Simulation summary

tetragonal CsAuI₃ perovskite (I4/mmm) by hybrid DFT (HSE06) → theoretical bandgap 0.8 eV; vs measured: band gap = 1.06 eV (powder, optical absorption edge)
C12H22O2 (P21) by r2SCAN+rVV10 → splitting of the top two valence bands 0.00 eV